Simulation summary

DFT (LDA) predicts that orthorhombic iron diselenide (under biaxial strain of +3% in the (010) plane) has a computed E_g of 0.1 eV. When unstrained FeSe2 (Pnnm) is measured, the band gap is 0.9 eV.
HISS gives BeZnSn2Sb3P (space group P1) a computed E_g of 0.8 eV.
DFT-HSE06 gives YNbO4 (yttrium niobate) (space group P2/c) (-2.4% uniaxial strain parallel to [100]) a computed E_g of 5.1 eV. Experimentally, unstrained YNbO4 (monoclinic fergusonite, C2/c) has a band gap of 4.55 eV (powder, UV-vis diffuse reflectance).
DFT (LDA) predicts that Y2H2O2SeS (space group Pm) (cell parameters taken from In2H2O2SeS) has a computed E_g of 2.1 eV.
PBE0 gives B2NP (space group R3m) (+4.5% biaxial strain in the (10-10) plane) a computed E_g of 1.4 eV.
DFT-r2SCAN gives Cs2SrF4 (space group I4/mmm) (at 1 gigapascals) a computed E_g of 6.6 eV.
evGW0@r2SCAN predicts that Ca2Sb2O7 (calcium pyroantimonate) (space group C2/m) has a computed E_g of 5.4 eV. In experiments on Ca2Sb2O7 (Imma), the band gap is 4.02 eV.
BEEF-vdW predicts that CuSn2Sb (space group R3m) has a computed E_g of 0.0 eV.